Benchmark for Na2W2O7 (Cmce)

Volume
- calculated, BLYP: 15.54 Å³/atom
- calculated, PBE0: 14.63 Å³/atom
- calculated, hybrid DFT (HSE06): 14.64 Å³/atom
- calculated, DFT (PBEsol): 14.48 Å³/atom
- calculated, r²SCAN+rVV10: 14.04 Å³/atom
- calculated, PBE+U: 15.17 Å³/atom
- calculated, B3LYP: 14.98 Å³/atom
- calculated, DFT (r2SCAN): 14.35 Å³/atom
- calculated, r²SCANh: 14.27 Å³/atom
- calculated, revPBE: 15.83 Å³/atom
- calculated, r²SCAN+D3: 14.1 Å³/atom
- calculated, DFT (PBE): 15.11 Å³/atom
- calculated, DFT (LDA): 13.65 Å³/atom
- calculated, RPBE: 15.95 Å³/atom
- measured: 14.36 Å³/atom (diffraction)

Static dielectric constant
- calculated, PBE0: 8.65
- calculated, DFT (PBE): 9.49
- calculated, hybrid DFT (HSE06): 8.67
- calculated, revPBE: 10.1
- calculated, r²SCAN+D4: 8.55
- calculated, r²SCAN+D3: 8.51
- calculated, DFT (LDA): 8.73
- calculated, PBE+U: 9.19
- calculated, DFT (r2SCAN): 8.6
- calculated, r²SCAN+rVV10: 8.48
- calculated, r²SCANh: 8.43
- calculated, HSEsol: 8.46
- calculated, DFT (PBEsol): 9.17
- calculated, B3LYP: 8.93
- measured: 8.1 (ceramic, microwave frequency)

Formation energy
- calculated, r²SCAN+D4: -2.353 eV/atom
- calculated, DFT (PBE): -2.188 eV/atom
- calculated, r²SCAN0: -2.271 eV/atom
- calculated, r²SCAN+rVV10: -2.349 eV/atom
- calculated, hybrid DFT (HSE06): -2.165 eV/atom
- calculated, DFT (LDA): -2.398 eV/atom
- calculated, HSEsol: -2.188 eV/atom
- calculated, revPBE: -2.092 eV/atom
- calculated, PBE+U: -2.256 eV/atom
- calculated, PBE0: -2.174 eV/atom
- calculated, DFT (r2SCAN): -2.338 eV/atom
- calculated, DFT (PBEsol): -2.192 eV/atom
- calculated, r²SCANh: -2.311 eV/atom
- calculated, RPBE: -2.098 eV/atom
- measured: -2401 kJ/mol, or -2.262 eV/atom (formation enthalpy)